First-principles data

Q: What does GW (G0W0@PBE) give for orthorhombic perovskite KNbO3 (strained +4.5% in shear between [001] and [010])?
A: The theoretical Eg^dir is 4.109 eV.

Q: What does HSEsol give for alpha-quartz GeO2 (No. 154)?
A: The theoretical Eg^dir is 5.294 eV.
When GeO2 (P3221) is measured, the band gap is 6.6 eV (hexagonal, quartz type).

Task: estimate the HSE06@PBE result for ordered Ga0.5Al0.5As (No. 115) (fixed GaAlP2 cell).
Answer: theoretical Eg^dir 1.987 eV

Q: What does HSE06@PBE give for a nanosheet of SnSe (biaxially strained in plane by -1%)?
A: The theoretical Eg^dir is 1.302 eV.

Task: estimate the PBE0@PBE result for CaSrZr2O6 (Amm2).
Answer: theoretical Eg^dir 6.562 eV

Task: estimate the GW (G0W0@PBE) result for tetragonal SiS2.
Answer: theoretical Eg^dir 4.380 eV

Task: estimate the r²SCAN result for rock-salt CaTe (Fm-3m).
Answer: theoretical Eg^dir 3.060 eV

Task: estimate the HSE06@PBE result for SrAl2ZrO6 (No. 121).
Answer: theoretical Eg^dir 4.695 eV

Q: What does PBE0 give for Ga3PAs2 (I-4m2) (on the lattice of Al3PAs2)?
A: The theoretical Eg^dir is 2.082 eV.

Task: estimate the GW (G0W0@PBE) result for B3 AlP.
Answer: theoretical Eg^dir 4.141 eV
In experiments on it, the smallest direct gap is 3.62 eV (zincblende, 300 K, excitonic gap, photoluminescence).

Task: estimate the r2SCAN+D3(BJ)-ATM result for In2O3 (No. 43).
Answer: theoretical Eg^dir 1.253 eV
When In2O3 (cubic bixbyite, Ia-3) is measured, the band gap is 2.7 eV (single crystal, photoemission).

Q: What does PBE give for Ta3SbO10 (No. 6)?
A: The theoretical Eg^dir is 1.692 eV.